Compound  Space group  System  Functional  Remark  Result  experiment
InGa$_3$AsSb$_3$  Pmm2, orthorhombic  point defect $\mathrm{As_{Sb}}^{0}$ (site 3 of 3), 32-atom cell  HSE06 hybrid DFT  -  computed maximum gap around the Fermi energy 0.263 eV; computed occupied-unoccupied gap 0.263 eV  -
Al₄As₆GaIn  Pm  -  DFT (PBEsol)  -  computed maximum gap around the Fermi energy 0.970 eV; computed occupied-unoccupied gap 0.970 eV  -
Na$_4$TlI$_5$  Immm, orthorhombic  point defect $\mathrm{Pb_{Na}}$ (site 1 of 2), 1 in 12  DFT (PBEsol)  -  computed maximum gap around the Fermi energy 2.167 eV; computed occupied-unoccupied gap 0.066 eV  -
In$_3$GaSe$_4$  R3m, rhombohedral  point defect $\mathrm{Cd_{In}}$ (site 2 of 3), 1 in 12  HSE06+D3(BJ)  -  computed maximum gap around the Fermi energy 0.764 eV; computed occupied-unoccupied gap 0.000 eV  -
LaNiO6At  P312  neutral At interstitial, 27-atom cell  HSE06 hybrid DFT  doubtful: a hybrid seldom loses a moment, so this one has probably kept a false state from its start  computed maximum gap around the Fermi energy 0.918 eV; computed occupied-unoccupied gap 0.000 eV; cell spin magnetic moment 0.000 μB; largest local spin magnetic moment μ$_{spin}$ 0.000 μB  -
skippenite (Bi2Se2Te)  R-3m  Na substituting for Bi, 1 in 14  HSE06 hybrid DFT  doubtful: the k-mesh, or the interpolation on it, may be too coarse  computed maximum gap around the Fermi energy 1.248 eV  undoped Bi2Se2Te (alloy, R-3m): band gap 0.25 eV (ARPES at 10-80 K)
Ag2CdGeS4  Pmn21  Te substituting for S (site 1 of 3), 1 in 16  PBE0  -  computed maximum gap around the Fermi energy 2.087 eV; computed occupied-unoccupied gap 2.087 eV  undoped Ag2CdGeS4 (Pna21): optical gap 2.32 eV (at an unstated temperature, by diffuse reflectance spectroscopy)
InGa$_2$Al$_5$As$_8$  Cm, monoclinic  point defect $\mathrm{B_{Al}}$ (site 1 of 5), 1 in 10  B3LYP+SOC  -  computed maximum gap around the Fermi energy 1.776 eV; computed occupied-unoccupied gap 1.776 eV  -
alpha-CdP$_2$  -  point defect $\mathrm{Li_{P}}$ (site 1 of 2), 1 in 16  evGW0@r2SCAN  -  computed maximum gap around the Fermi energy 1.599 eV; computed occupied-unoccupied gap 1.599 eV  undoped CdP2 (phase not stated): band gap 2.02 eV
CaMnC2O6  R-3  Ag substituting for Ca, 1 in 4  HSEsol  -  computed maximum gap around the Fermi energy 4.195 eV; computed occupied-unoccupied gap 0.000 eV; cell spin magnetic moment 19 μB; largest local spin magnetic moment μ$_{spin}$ 4.601 μB  -
Mg$_2$Cd$_3$SSe$_4$  Cm, monoclinic  -  GW (G0W0 from r2SCAN)  -  computed maximum gap around the Fermi energy 2.212 eV; computed occupied-unoccupied gap 2.212 eV  -
ScCuSe$_2$  P3m1, trigonal  point defect $\mathrm{As_{Se}}$ (3-fold site), 1 in 18  HSE06 hybrid DFT  -  computed maximum gap around the Fermi energy 1.315 eV; computed occupied-unoccupied gap 0.000 eV  -
Na$_2$NiO$_2$  Cmc2$_1$, orthorhombic  point defect $\mathrm{Va_{O}}^{0}$ (6-fold site), 30-atom cell  HSEsol  -  computed maximum gap around the Fermi energy 2.478 eV; computed occupied-unoccupied gap 2.478 eV  -
SnGe$_3$Si$_6$  Imm2, orthorhombic  point defect $\mathrm{Ga_{Si}}$ (site 1 of 6), 1 in 18  HSE06 hybrid DFT  -  computed maximum gap around the Fermi energy 0.427 eV; computed occupied-unoccupied gap 0.000 eV  -
Pb4S2SeTe  R-3m  Bi substituting for Pb (next to 3 S and 3 Se), 1 in 16  DFT-LDA  -  computed maximum gap around the Fermi energy 0.361 eV; computed occupied-unoccupied gap 0.000 eV  -
Mg$_5$VO$_6$  C2/m, monoclinic  -  DFT-LDA  -  computed maximum gap around the Fermi energy 0.452 eV; computed occupied-unoccupied gap 0.452 eV  -
MgSc2MnO6  R-3  Ca substituting for Mg, 1 in 4  DSH  -  computed maximum gap around the Fermi energy 4.441 eV; computed occupied-unoccupied gap 4.441 eV; cell spin magnetic moment 12 μB; largest local spin magnetic moment μ$_{spin}$ 2.983 μB  -
chalcopyrite AgAlS$_2$  I$\bar{4}$2d, tetragonal  point defect $\mathrm{Pb_{Al}}$, 1 in 8  HSE06 hybrid DFT  -  computed maximum gap around the Fermi energy 1.433 eV; computed occupied-unoccupied gap 0.525 eV; cell spin magnetic moment 0.999 μB; largest local spin magnetic moment μ$_{spin}$ 0.132 μB  undoped AgAlS2 (chalcopyrite, I-42d): band gap 3.13 eV
Al4Sb3P  P-43m  neutral P-on-Al antisite, 32-atom cell  r2SCAN50  -  computed maximum gap around the Fermi energy 2.540 eV; computed occupied-unoccupied gap 2.540 eV  -
AlZn$_5$SeTe$_5$  P1, triclinic  far pair  r2SCAN meta-GGA  -  computed maximum gap around the Fermi energy 1.470 eV; computed occupied-unoccupied gap 0.000 eV  -
CuBC$_4$N$_4$  P$\bar{4}$3m, cubic  -  DD-r2SCANH  -  computed maximum gap around the Fermi energy 6.532 eV; computed occupied-unoccupied gap 6.532 eV  -
ZnAl$_2$O$_4$ spinel  -  point defect $\mathrm{Br_{O}}$, 1 in 16  HSE06 hybrid DFT  -  computed maximum gap around the Fermi energy 4.376 eV; computed occupied-unoccupied gap 0.000 eV  -
3R-CuInO$_2$  -  point defect $\mathrm{Y_{In}}$, 1 in 7  r2SCAN+SOC  -  computed maximum gap around the Fermi energy 0.987 eV; computed occupied-unoccupied gap 0.987 eV  -
GaAl3B2P6  C2  C substituting for P (next to 2 Al and 2 B), 1 in 18  r2SCAN meta-GGA  -  computed maximum gap around the Fermi energy 0.960 eV; computed occupied-unoccupied gap 0.000 eV  -
In$_3$Ga$_5$Sb$_8$  Pmm2, orthorhombic  -  B3PW91  -  computed maximum gap around the Fermi energy 0.367 eV; computed occupied-unoccupied gap 0.367 eV  -
Li$_4$OBr$_2$  I4/mmm, tetragonal  point defect $\mathrm{Pt_{Li}}$ (10-fold site), 1 in 36  DD-RSH-CAM  doubtful  computed maximum gap around the Fermi energy 3.861 eV  -
GaAl$_4$BP$_6$  P1, triclinic  -  MS-B86bl  -  computed maximum gap around the Fermi energy 1.418 eV; computed occupied-unoccupied gap 1.418 eV  -
In$_3$Ga$_3$Se$_5$Te  P3m1, trigonal  point defect $\mathrm{Tl_{In}}$ (site 3 of 3), 1 in 9  HSE06+D3(BJ)  -  computed maximum gap around the Fermi energy 1.042 eV; computed occupied-unoccupied gap 1.042 eV  -
TiS$_2$  I4$_1$/amd, tetragonal  -  r2SCANh  -  computed maximum gap around the Fermi energy 0.266 eV; computed occupied-unoccupied gap 0.266 eV  TiS2 (P-3m1): band gap 0.3 eV (give or take 0.1, an indirect gap, at an unstated temperature, by angle-resolved photoemission, on a nearly stoichiometric sample)
HfGe2Si3N8  C2/m  Sn substituting for Si (6-fold site), 1 in 6  r2SCAN meta-GGA  -  computed maximum gap around the Fermi energy 1.630 eV; computed occupied-unoccupied gap 1.630 eV  -
HfTi2VO8  Cm  neutral O vacancy (site 3 of 8), 36-atom cell  HSE06 hybrid DFT  -  computed maximum gap around the Fermi energy 2.080 eV; computed occupied-unoccupied gap 2.080 eV; cell spin magnetic moment 5 μB; largest local spin magnetic moment μ$_{spin}$ 1.517 μB  -
In$_3$Ga$_3$SSe$_5$  -  point defect $\mathrm{Zn_{Ga}}$ (next to 1 In, 2 S and 1 Se) in a sheet, 1 in 9  HSE06 hybrid DFT  -  computed maximum gap around the Fermi energy 1.404 eV; computed occupied-unoccupied gap 0.860 eV; cell spin magnetic moment 1 μB; largest local spin magnetic moment μ$_{spin}$ 0.203 μB  -